Calculated properties

According to r²SCAN+D3(BJ), Hf2NbS5Te (#8) (-0.5% uniaxial strain parallel to [100]) has an atomic volume of 22.6 Å³ per atom. According to GGA-PBEsol, BaMgF4 (#63) has a Hill shear modulus of 32.08 GPa, an aggregate Young's modulus Y (VRH) of 80.47 GPa, a Poisson's ratio νH in the Hill approximation of 0.254, a polycrystalline longitudinal sound velocity of 4.588 km s⁻¹ and a polycrystalline transverse sound velocity of 2.633 km s⁻¹. In the lab, BaMgF4 (orthorhombic, Cmc21) shows a shear modulus of 33.18 GPa (293 K, Hill average of measured single-crystal constants, ultrasonic pulse), a Poisson's ratio of 0.269 (293 K, Hill average of single-crystal constants, ultrasonic pulse), a longitudinal speed of sound of 4.807 km/s (293 K, Hill average of measured single-crystal constants, ultrasonic pulse) and a transverse speed of sound of 2.704 km/s (293 K, Hill average of single-crystal constants, ultrasonic pulse). According to GGA-PBEsol, KRuF6 (#148) has a hole effective mass mh* harmonically averaged over directions of 5.526 m0, a max. atomic spin moment ms of 2.085 Bohr magnetons and an optical transition energy (median) of 7.634 eV. According to GGA-PBEsol, ScPt5Sb (P4/mmm) has a DOS near EF (about ±0.2 eV) of 0.174 states/eV per atom. According to PET-OMat-S (machine-learned potential), Si2GeC3 (#8) (Cm ordering, 33% unlike pairs) has an energy difference ΔE with respect to the Cm arrangement having 50% dissimilar-atom pairs of 6.904 meV atom⁻¹. According to r²SCAN, In8N7Sb (#115) has a crystallographic density Dx of 6.788 g/cc, an average nearest-neighbor distance ⟨dNN⟩ of 2.215 Å, an a-axis length of 7.355 Å, a unit-cell edge length c of 5.148 Å and an average N-site bond length (4 nearest neighbors) of 2.204 Å. According to MACE-MPA-0 (machine-learned potential), Ag2NiAl3 (#156) has an elastic tensor component C44 of 25.56 GPa, a Poisson's ratio νH in the Hill approximation of 0.352, a polycrystalline longitudinal sound velocity of 4.517 km s⁻¹, a polycrystalline transverse sound velocity of 2.158 km s⁻¹ and a Debye temperature from elastic wave velocities of 289.3 K. According to PBEsol+DMFT, CrB-type MnB (under biaxial strain of +1.6% in the (010) plane, other dimensions fixed) has a largest persistent d-electron local moment in the paramagnet of 1.210 Bohr magnetons, a maximum instantaneous local moment of a d shell of 2.217 Bohr magnetons and a quasiparticle mass enhancement 1/Z of 3.018. According to HSE, ZrO2 (#29) (-1.5% (010) biaxial strain) has an a-axis length of 5.190 Å, a unit-cell parameter b of 5.114 Å, a unit-cell edge length c of 5.010 Å, a crystallographic density Dx of 6.156 g/cc, an average nearest-neighbor distance ⟨dNN⟩ of 2.066 Å and a minimum first-shell distance around O of 2.040 Å. In experiments on ZrO2 (Pca21), a = 5.26, b = 5.068, c = 5.077 Å (diffraction, on the paper's own axes). In experiments on unstrained ZrO2 (phase not stated), the density is 5.76 g/cm³. At the r²SCAN level, Ni3Cu (#59) (remark: doubtful: it includes the strain energy of another functional's geometry) shows a heat of formation of 0.06 eV per atom. According to PET-OMat-S (machine-learned potential), Cd2V3O8 (C2/m) has a Hill shear modulus of 42.41 GPa, an aggregate Young's modulus Y (VRH) of 114.8 GPa, a Poisson's ratio νH in the Hill approximation of 0.354, a polycrystalline longitudinal sound velocity of 5.996 km s⁻¹, a polycrystalline transverse sound velocity of 2.851 km s⁻¹ and a Debye temperature from elastic wave velocities of 412.8 K. According to GGA-PBEsol, IrNi3Co6Al2 (#156) (fixed IrNi3Ag6Al2 cell) has a DOS near EF (about ±0.4 eV) of 1.377 states/eV per atom, a spin polarization near the Fermi level of -63.10 % and a max. atomic spin moment ms of 1.961 Bohr magnetons. At the rVV10 level, ZrVS3Se (#6) (+1.5% uniaxial deformation along [010], cell otherwise fixed) shows a DOS near EF (about ±0.2 eV) of 0.531 states/eV per atom, a spin polarization near the Fermi level of 90.48 %, a max. atomic spin moment ms of 1.083 Bohr magnetons, a strain energy Es of 1.591 meV atom⁻¹ and a uniaxial stress (tension positive) of 1.461 GPa. At the MACE-MPA-0+D3(BJ) (machine-learned potential) level, PbBi2HfO6 (#146) (remark: without LO-TO splitting) shows a highest optical phonon frequency at Γ of 573 cm⁻¹. According to r²SCAN+rVV10, Co3Ni2Si5 (#123) has an atomic volume of 10.6 Å³ per atom. According to r²SCAN, Mo3Co3Pt (#160) (under 8 GPa) has a calculated energy gap of 0.00 eV.